Computed values

compound; space group; case; observed; functional; remark; result
orthorhombic manganese aluminum germanide; No. 59; AFM ↑↑↓↓; MnAlGe (Cu2Sb type, P4/nmm): ordered moment 1.7 μB (for Mn, M(I) site); hybrid DFT (HSE06); -; "density of states within about 0.4 eV of the Fermi energy 0.231 states/eV per atom; highest spin magnetic moment among all atomic sites 3.250 μB"
TaMoO5; Pmma; -; -; hybrid DFT (HSE06); -; density of states within about 0.4 eV of the Fermi energy 0.231 states/eV per atom
rhombohedral Nb-Re compound Nb6Re7; No. 166; -; -; DFT (PBEsol); -; density of states within about 0.4 eV of the Fermi energy 0.964 states/eV per atom
monoclinic In5GaN5As; No. 8; -; -; DFT (r2SCAN); -; density of states within about 0.4 eV of the Fermi energy 0.063 states/eV per atom
Ni6Al5Si; Cmmm; -; -; WC; -; density of states within about 0.4 eV of the Fermi energy 0.388 states/eV per atom
W3MoGe2Si6; Pm; +3% uniaxial strain along [010], other dimensions held; -; DFT (LDA); -; density of states within about 0.4 eV of the Fermi energy 0.171 states/eV per atom
η-Mn3N2; I4/mmm; spins alternating (100) planes; Mn3N2 (I4/mmm): ordered moment 3.4 μB (for Mn, 11 K, neutron powder diffraction); DFT (PBEsol); -; "density of states within about 0.4 eV of the Fermi energy 0.644 states/eV per atom; highest spin magnetic moment among all atomic sites 2.601 μB; total energy relative to the ferromagnetically initialized calculation -151.3 meV per Mn atom"
trigonal lanthanum ruthenium nitride (LaRuN2); No. 152; same cell size and shape as LaFeN2; -; OFR2; -; density of states within about 0.4 eV of the Fermi energy 0.613 states/eV per atom
tetragonal barium strontium cobalt phosphide (BaSrCo4P8); No. 123; -; -; TM; -; density of states within about 0.4 eV of the Fermi energy 0.576 states/eV per atom
hexagonal niobium aluminum nitride (Nb3AlN2); No. 194; (0001) plane strained biaxially by -1%; -; hybrid DFT (HSE06); -; "density of states within about 0.4 eV of the Fermi energy 0.499 states/eV per atom; E_strain 3.013 meV/atom; average of the two in-plane principal stresses (tension taken as positive) -3.526 GPa"
W5Ge3; I4/mcm; -; -; SG4; -; density of states within about 0.4 eV of the Fermi energy 0.623 states/eV per atom
FePt5; Cmmm; spins alternating (010) planes; -; DFT (PBEsol); -; "density of states within about 0.4 eV of the Fermi energy 1.037 states/eV per atom; highest spin magnetic moment among all atomic sites 3.206 μB; relative energy vs. the run started from ferromagnetic order -0.06 meV per Fe atom"
orthorhombic Ni-Pd-In compound NiPd8In5; No. 38; -; -; DFT (PBEsol); -; density of states within about 0.4 eV of the Fermi energy 0.453 states/eV per atom
tetragonal Zr-Mn-Pt compound ZrMnPt2; No. 119; 120-degree spiral spin configuration; -; DFT (PBEsol); -; "density of states within about 0.4 eV of the Fermi energy 0.640 states/eV per atom; highest spin magnetic moment among all atomic sites 3.334 μB; E − E(FM start) 87.07 meV per Mn atom"
orthorhombic lead cadmium tin telluride (Pb2CdSnTe4); No. 67; -; -; DFT (r2SCAN); -; "density of states within about 0.4 eV of the Fermi energy 0.075 states/eV per atom; relative energy vs. I4/mmm ordering -10.37 meV/atom"
triclinic C4N5S3; No. 2; -1% [010] uniaxial strain; -; rVV10; -; "density of states within about 0.4 eV of the Fermi energy 0.186 states/eV per atom; E_strain 0.118 meV/atom; uniaxial stress (tension positive) -0.217 GPa"
TiMo2TaS8; P-6m2; -0.8% uniaxial strain along [1-100]; -; TASK; -; density of states within about 0.4 eV of the Fermi energy 0.274 states/eV per atom
rhombohedral Pu-Co compound PuCo3; No. 166; (0001) plane strained biaxially by +1.5%; -; PBEsol+SOC; doubtful; "density of states within about 0.4 eV of the Fermi energy 1.986 states/eV per atom; highest spin magnetic moment among all atomic sites 4.554 μB; maximum magnitude of the site-projected orbital moment 2.109 μB"
monoclinic La-Cu-Ag compound La8Cu2Ag; No. 12; -; -; DFT (PBEsol); -; density of states within about 0.4 eV of the Fermi energy 1.107 states/eV per atom
ZrNbMo2Cr4C4; I4mm; at 5 GPa; -; DFT (PBEsol); -; density of states within about 0.4 eV of the Fermi energy 0.609 states/eV per atom
orthorhombic Ge3NbO8; No. 65; same cell size and shape as Hf3NbO8; -; DFT (LDA); -; density of states within about 0.4 eV of the Fermi energy 0.158 states/eV per atom
Ta2InSe2S2; Cc; Cc order with 71% unlike pairs; -; DFT (LDA); -; density of states within about 0.4 eV of the Fermi energy 0.416 states/eV per atom
rhombohedral magnesium vanadium oxide (MgVO3); No. 148; ferromagnetic; -; DFT (r2SCAN); -; "density of states within about 0.4 eV of the Fermi energy 0.485 states/eV per atom; near-EF spin polarization 99.99 %"
orthorhombic Li2CaAsP; No. 42; atomic ordering with I4mm symmetry; -; WC; -; density of states within about 0.4 eV of the Fermi energy 0.179 states/eV per atom